Computed values

HfTi$_2$SnC$_4$ (P3m1, No. 156)
functional: r2SCAN meta-GGA
remark: doubtful: two programs disagree under PBEsol
hole eff. mass (directional harmonic avg.): 0.793 m_0

WNbC$_2$ (P31m, No. 157)
functional: r2SCAN meta-GGA
ρ: 10.73 g/cc
mean nearest-neighbour (NN) spacing: 2.095 angstrom
lattice parameter a: 5.254 angstrom
lattice parameter c: 5.842 angstrom
average distance from the Nb site to the atoms in its nearest-neighbour shell: 2.196 angstrom

PdHgF$_6$ (R$\bar{3}$, No. 148)
functional: LDA+U
calculated E$_g$ (direct): 1.713 eV

BaAg$_2$Sn$_2$ (I4/mmm, No. 139)
functional: HISS
wavenumber of the lowest-lying optical phonon at the Brillouin zone centre (negative if imaginary): 28.81 cm^-1

wurtzite ZnTe (P63mc), +1% biaxial strain in the (11-20) plane
functional: MACE-MPA-0 (machine-learned potential)
remark: without LO-TO splitting
highest phonon wavenumber at q = 0 (without LO–TO splitting): 164 cm^-1
experimental value: unstrained ZnTe (zinc blende, F-43m): highest zone-centre phonon 177 cm⁻¹ (single crystal, 300 K, off-resonance Raman)

AuInGa$_2$ (P4/mmm, No. 123), on the lattice of AuInSn2
functional: rSCAN
remark: doubtful
avg. Fermi velocity v$_F$: 8.382 10⁵ m/s

MgY$_3$N (Pm$\bar{3}$m, No. 221)
functional: WC
v$_L$ (polycrystal): 5.704 km/s
polycrystalline shear wave velocity: 3.371 km/s
Debye temperature (elastic): 393.4 K

Pb$_2$AlTaO$_6$ (Fm$\bar{3}$m, No. 225), at 1.5 GPa
functional: DFT (PBEsol)
atomic volume: 12 Å³ per atom

ordered Sn$_{0.5}$Ge$_{0.25}$Si$_{0.25}$ (Fmm2, No. 42)
functional: r2SCAN meta-GGA
formation enthalpy: 0.2 eV/atom

KBa$_2$InBr$_6$ (R3, No. 146)
functional: r2SCAN meta-GGA
remark: without LO-TO splitting
highest phonon wavenumber at q = 0 (without LO–TO splitting): 130 cm^-1

ordered In$_{0.5}$Ga$_{0.5}$Sb (Pmm2, No. 25)
functional: HSE06 hybrid DFT
remark: doubtful: it includes the strain energy of another functional's geometry
formation enthalpy: 0.0 eV/atom

SrPtO3 (Imma), +2% biaxial strain in the (100) plane
functional: MACE-MPA-0 (machine-learned potential)
atomic volume: 13 Å³ per atom

Al$_3$PO$_7$ (R3m, No. 160)
functional: r²SCAN+rVV10
atomic volume: 10 Å³ per atom

ordered Sc$_{0.4}$In$_{0.2}$Ga$_{0.4}$N (C2/m, No. 12)
functional: WC
calculated electronic band gap: 1.9 eV

PbSn$_2$S$_3$ (P$\bar{3}$m1, No. 164), on the lattice of PbSn2Se3
functional: DFT (PBEsol)
mean nearest-neighbour (NN) spacing: 2.990 angstrom
mean distance d$_{avg}$ of the 6 nearest atoms from the S site: 3.001 angstrom

Sr$_2$IrH$_5$ (I4mm, No. 107)
functional: r2SCAN meta-GGA
remark: without LO-TO splitting
highest phonon wavenumber at q = 0 (without LO–TO splitting): 1989 cm^-1

MgScRh (P$\bar{6}$2m, No. 189)
functional: DFT (PBEsol)
atomic volume: 18 Å³ per atom

MoV$_2$ (Fd$\bar{3}$m, No. 227)
functional: HSE06 hybrid DFT
calculated electronic band gap: 0.0 eV

Sc4BiSb3Te4 (I4mm)
functional: OFR2
density of states within about 0.4 eV of the Fermi energy: 0.472 states/eV per atom

Fe$_2$CuAl$_3$ (P4/mmm, No. 123), +1.5% uniaxial strain along [110]
functional: HSE06 hybrid DFT
density of states within about 0.2 eV of the Fermi energy: 0.234 states/eV per atom

ScInS$_2$ (P6$_3$/mmc, No. 194)
functional: MACE-MPA-0 (machine-learned potential)
remark: without LO-TO splitting
highest phonon wavenumber at q = 0 (without LO–TO splitting): 352 cm^-1

Sc$_2$ZnSiO$_6$ (R3, No. 146)
functional: HSE06 hybrid DFT
calculated E$_g$ (direct): 5.825 eV
hole eff. mass (directional harmonic avg.): 1.370 m_0

Si$_2$Te (Cmcm, No. 63), at 4 GPa
functional: optB88-vdW
atomic volume: 24 Å³ per atom

ordered Zn$_{0.25}$Hg$_{0.75}$Se (Amm2, No. 38)
functional: HSE06 hybrid DFT
calculated E$_g$ (direct): 0.292 eV